Calculations on a neutral S-site vacancy (V_S) (site 1 of 2) in Cd3STe2 (space group P3m1) (48-atom cell) with HSE03 yield a theoretical largest gap near EF of 1.123 eV and a theoretical HOMO-LUMO energy gap ΔEHL of 1.123 eV. With HSE, we obtain for B substituting for Al (B_Al) in chalcopyrite CuAlSe2 (1 in 8) a theoretical largest gap near EF of 2.327 eV and a theoretical HOMO-LUMO energy gap ΔEHL of 2.327 eV. In experiments on undoped CuAlSe2 (I-42d), the band gap is 2.6 eV. Calculations on Ir substituting for Li (4-fold site) in Li2O (space group Pnma) (1 in 32) with r2SCAN0+SOC yield a theoretical largest gap near EF of 3.554 eV and a theoretical HOMO-LUMO energy gap ΔEHL of 3.554 eV. As measured, undoped Li2O (Fm-3m) has a band gap of 8.0 eV. With GGA-PBEsol, we obtain for Al substituting for Si (Al_Si) in HfGeSiN4 (space group I212121) (1 in 4) a theoretical largest gap near EF of 2.850 eV and a theoretical HOMO-LUMO energy gap ΔEHL of 0.000 eV.